First-principles data

Crystal	Space group	System	measured	Functional	Average volume per atom [Å3/atom]
ZrNiAgSi2	I-4m2	-	-	AM05	15
Mo6Al7	R-3m	-	-	r²SCAN	15
C14H12O8S4	P-1	+1% biaxial strain in the (001) plane	unstrained C14H12O8S4 (P-1): volume = 11.43 Å³/atom (100 K, diffraction)	r2SCAN+D3(BJ)	11
SrCu3Ge4O12	Im-3	+1% biaxial strain in the (001) plane	-	PET-OMat-S (machine-learned potential)	10
LaYO3	R3	-	-	GGA-PBEsol	16
C4S6	P2_1/c	at 1.5 GPa	-	rVV10	17
C5H3I2N	Fmm2	-	volume = 16.30 Å³/atom (148 K, diffraction)	PBEsol+D3(BJ)	15
InGa4As3Sb2	Imm2	-	-	r²SCAN	26
CsCl-type neptunium monotelluride	-	-	-	HSE	27
V2CrMo3Mn6	I4mm	at 6 GPa	-	r²SCAN	12
CdBiAsO5	P-1	+1.5% biaxial strain in the (001) plane	-	MACE-MPA-0 (machine-learned potential)	16
NaZnBiSb	I4/mmm	-	-	GGA-PBEsol	26
Li4SnSiS6	P1	+4.5% uniaxial strain along [100]	-	r²SCAN	21
Ba3AsClBr2	P4/mmm	-	-	DFT-LDA	37
YPdTl	P-62m	-	volume = 21.67 Å³/atom (diffraction)	GGA-PBEsol	22
Ga4In3N7	R3m	-	-	r²SCAN	11
Mo3GaC2	P6_3/mmc	-	-	HSE	12
LiAl2	Fm-3m	-	-	HSEsol	17
Hf3Mo2C2N3	R3m	at 5 GPa	-	CHGNet 0.3.0 (machine-learned potential)	11
hafnium zirconate	I4_1/a	-	-	GGA-PBEsol	11
RhCu7	Fm-3m	-2% biaxial strain in the (001) plane	-	HSE	12
cobalt distannide	I4/mcm	-2.25% uniaxial strain along [001]	unstrained CoSn2 (I4/mcm): volume = 18.42 Å³/atom (diffraction)	MACE-MPA-0 (machine-learned potential)	18
NiRu3Co2	Amm2	-	-	GGA-PBEsol	12
MgCdZn4O6	P3	+3% biaxial strain in the (0001) plane	-	MACE-MPA-0 (machine-learned potential)	13